DFT results

DFT (r2SCAN) predicts that CaRh$_3$Ge$_2$ in Imma has a net magnetic moment of 0.0 μB/atom.

DFT (PBE) predicts that Mn$_2$BS$_4$ in Fd-3m has a density of 4.22 g/cm³, an energy above competing phases of 155 meV/atom, a cohesive energy of 4.14 eV/atom and a states at Fermi level of 0.55 per eV per atom.

DFT (PBE) predicts that Rb$_3$AuSn$_4$ in Pmmn has a formation energy of -0.3 eV/atom.

DFT (r2SCAN) predicts that LiMnFeO$_3$ in C222$_1$ has a density of 3.99 g/cm³, an energy above competing phases of 14 meV/atom and a cohesive energy of 4.92 eV/atom.

RPBE against the same mixture predicts that (PH$_4$)(HF$_2$) in P-42$_1$m (compare: mixture) has an energy in RPBE above the mixture of its competing phases of 48 meV per atom.

HSE06+D3 gives LiNbSe2 in P63/mmc a calculated least direct gap of 1.94 eV and a density of 6.41 g/cm³.

r2SCAN+rVV10 gives Sr$_2$Fe$_2$O$_5$ in C2/c a calculated least direct gap of 1.82 eV. In the lab, Sr2Fe2O5 (Ima2) shows a band gap of 2.0 eV (film, optical transmission edge).

PBE0 gives Li$_2$Be(CO$_3$)$_2$ in C2 a calculated least direct gap of 8.39 eV, a density of 2.28 g/cm³ and an energy above competing phases of 45 meV/atom.

DFT (r2SCAN) predicts that lithium fluoroborate (LiBF$_4$) in I-4 has a Young's modulus of 7 GPa.

DFT (r2SCAN) predicts that Pt5GaP in P4/mmm has a net magnetic moment of 0.0 μB/atom.

DFT (r2SCAN) predicts that CdCr$_2$Te$_4$ in Fd-3m has a formation energy of -0.5 eV/atom.

DFT (r2SCAN) gives RbKPd in Fmmm a formation energy of 0.2 eV/atom.

DFT (PBE) predicts that sodium hydrogen fluoride (NaHF$_2$) in I4/m (without spin polarization) has a shear modulus of 4 GPa and a Young's modulus of 12 GPa.

hybrid DFT (HSE06) predicts that AuNbI6 in P-31c has a calculated band gap of 0.4 eV.

DFT (r2SCAN) predicts that Lu$_3$Tl$_5$ in Cmcm has a density of 12.58 g/cm³, an energy above competing phases of 11 meV/atom, a cohesive energy of 3.17 eV/atom and a states at Fermi level of 0.47 per eV per atom.

r2SCANh gives TaNbO$_2$N$_2$ in Pc a calculated band gap of 2.9 eV.

a learned potential, on a structure that the potential relaxed and DFT didn't predicts that SrBeMn$_2$O$_4$ in I-42m has a volume by a learned potential, on a structure that it relaxed and DFT didn't of 11.66 Å³ per atom, a formation energy by a learned potential, on a structure that it relaxed and DFT didn't of -2.463 eV per atom and an energy above rivals by a learned potential, on a structure that it relaxed and DFT didn't of 113 meV per atom.

PBEsol+DMFT at 600 K, paramagnetic predicts that Sr$_4$Fe$_3$ZrO$_{12}$ in P4/mbm has a largest instantaneous local moment along one axis by DMFT of 4.05 μB, a paramagnet's largest lasting local moment along one axis by DMFT of 3.9 μB and a gap of the paramagnet by DMFT of 0.0 eV.

r2SCAN+rVV10 gives Sr(OH)$_2$·H$_2$O in Cm a density of 2.84 g/cm³, an energy above competing phases of 31 meV/atom and a cohesive energy of 4.13 eV/atom.

r2SCAN+U predicts that Pb$_2$CoVO$_5$ in Pnma has a net magnetic moment of 0.0 μB/atom.

r2SCAN+U gives Ac$_2$NiMnO$_6$ in R-3 a calculated least direct gap of 2.33 eV.

r2SCAN+rVV10 predicts that Rb$_5$Sc$_3$Mo$_2$Se$_{10}$ in C2/m (remark: the magnetic order is undecided) has a largest atomic moment of 2.15 μB, a magnetisation of 0.00 T and a lead of parallel spins over the best other order of 0.0 meV per magnetic atom.

HSEsol gives K$_2$Cd$_2$InP$_3$ in Amm2 a net magnetic moment of 0.0 μB/atom.

DFT (r2SCAN) gives Rb2ZnMn2S4 in P42/nnm a volume of 25 Å³/atom.